DFT results

At the HSE06 level, ordered ScSi0.5Ge0.5 (space group Pm) shows a volume of 18 Å³ per atom.
As measured, MgMoN2 (P63/mmc) has a volume of 9.68 Å³/atom (298 K, diffraction). At the r2SCAN level, MgMoN2 (space group P63/mmc) shows a volume of 10 Å³ per atom.
At the vdW-DF-cx level, LaSiAl (space group P63/mmc) shows a volume of 23 Å³ per atom.
At the HSE06 level, LaOsSi3 (space group I4mm) shows a volume of 18 Å³ per atom.
At the PBEsol+U level, TbSH (space group P4/nmm) shows a volume of 15 Å³ per atom.
According to r2SCAN+SOC, MoRh (space group P-6m2) has a volume of 15 Å³ per atom.
At the r2SCAN level, Co5NiPt3 (space group P31m) shows a volume of 13 Å³ per atom.
According to PBEsol, CaPbSSe (space group R3m) has a volume of 26 Å³ per atom.